{"formula": "Ag3NbTe4", "sg": "P-43m", "xc": "r2SCANh", "calculated direct gap E_g^dir [eV]": 2.09, "crystal density [g/cm³]": 5.77}
{"formula": "YTeS", "sg": "Cmce", "xc": "r2SCAN meta-GGA", "calculated direct gap E_g^dir [eV]": 1.40}
{"formula": "MnBrCl", "sg": "P3m1", "xc": "HSE06+D3", "calculated direct gap E_g^dir [eV]": 4.78, "crystal density [g/cm³]": 3.94}
{"formula": "SrZnO2 (strontium zinc oxide)", "sg": "Pnma", "measured": "SrZnO2 (Pnma): band gap = 3.95 eV (nanostructure, optical absorption edge)", "xc": "HSE06 hybrid DFT", "calculated direct gap E_g^dir [eV]": 3.90}